| crystal | space group | method | mean atomic volume [Å³/atom] | experiment |
|---|---|---|---|---|
| SnO2 | R32 | rigid-ion Morse (force field) | 29 | SnO2 (P42/mnm): volume 11.92 Å³/atom (diffraction) |
| Li2 S6 Ta1 V1 | R3 | DFT-PBE | 19 | - |